Mo1 Nb2 O14 S2 (001) (P$\bar{1}$) by r2SCAN+rVV10 -> semilocal ionisation energy 9.73 eV, semilocal electron affinity 7.38 eV
H3 N2 Sc3 (R$\bar{3}$m) by r2SCAN -> density 3.88 g/cm³, energy above competing phases 25 meV/atom, cohesive energy 4.95 eV/atom, states at Fermi level 0.05 per eV per atom
Al2 C1 S1 (P$\bar{4}$m2) by r2SCAN -> formation energy -0.7 eV/atom
B2 La1 Lu1 O6 (P$\bar{1}$) by r2SCAN+U, at the ground state's structure -> estimated depth of Ce³⁺'s 5d level below the conduction band 1.10 eV
Hg3IrBr9 (P-3) by r2SCAN+rVV10 -> shear modulus 7 GPa, Young's modulus 19 GPa
F1 Fe1 N70 W4 (P1) by r2SCAN+rVV10 -> largest atomic moment 3.45 μB, magnetisation 0.00 T, lead of parallel spins over the best other order -6 meV per magnetic atom
YHf$_{5}$S$_{8}$ (yttrium hafnium sulfide) (Cm) by revTPSS -> magnetic moment 0.0 μB/atom
Nd$_{2}$CuInS$_{5}$ (neodymium copper indium sulfide) (Pnma), point defect V$_\text{S}$[0], S-rich conditions by r2SCAN -> formation energy 2.5 eV
CsRbBa3RhTa3O13 (Cmcm) by r2SCAN+rVV10 -> magnetic moment 0.0 μB/atom
LiLu$_{2}$BiO$_{6}$ (lithium lutetium bismuth oxide) (P2$_{1}$/c) by r2SCAN -> shear modulus 48 GPa, Young's modulus 120 GPa
Ag1 Al2 As2 In1 S2 (P$\bar{4}$m2) by r2SCAN+rVV10 -> volume 23 Å³/atom
intermetallic Ni$_{2}$PtGa$_{3}$ (P6/mmm) by r2SCAN -> magnetic moment 0.0 μB/atom
PbCu16Zn8Si7Te32 (P-42m), (001) surface by r2SCAN -> surface energy 0.4 J/m2
alpha-tungsten monoboride (110) (I4$_{1}$/amd) by PBEsol -> surface energy 2.8 J/m2
TbAlSi$_{2}$ (terbium aluminum silicide) (P$\bar{3}$m1) by r2SCAN -> shear modulus 43 GPa, Young's modulus 109 GPa
Zr$_{2}$O (zirconium oxide) (I4$_{1}$/amd) by r2SCAN -> formation energy -1.9 eV/atom
rock-salt CaO (Fm-3m) by r2SCAN -> density 3.39 g/cm³, energy above competing phases -968 meV/atom, cohesive energy 5.68 eV/atom [measured: density 3.3 g/cm³ (298 K), cohesive energy 1062.5 kJ/mol, or 5.506 eV per atom (298 K, enthalpy of atomisation at 298.15 K)]
monoclinic thallium indium disulfide by HSE06 -> volume 29 Å³/atom [measured: TlInS2 (P63/mmc): volume 23.43 Å³/atom (diffraction)]
silver zinc tin sulfide (Pm) by r2SCAN+rVV10 -> formation energy -0.4 eV/atom
La8RuTa7O31N (P1) by r2SCAN -> density 7.56 g/cm³, energy above competing phases 52 meV/atom, cohesive energy 7.16 eV/atom
La$_{11}$ScZn$_{12}$Si$_{12}$ (lanthanum scandium zinc silicide) (R32) by r2SCAN -> density 5.61 g/cm³, energy above competing phases 26 meV/atom, cohesive energy 4.05 eV/atom, states at Fermi level 0.51 per eV per atom
B3 F12 Y1 (P3$_{1}$21) by r2SCAN -> formation energy -3.3 eV/atom
Ge1 O6 Si1 Ti1 (P321) by HSE06 -> computed least direct gap 4.32 eV, computed band gap with spin-orbit coupling 4.18 eV, density 5.01 g/cm³, energy above competing phases 89 meV/atom
Cd1 Cu4 Ge2 O8 Zn1 (P1) by r2SCAN -> formation energy -1.1 eV/atom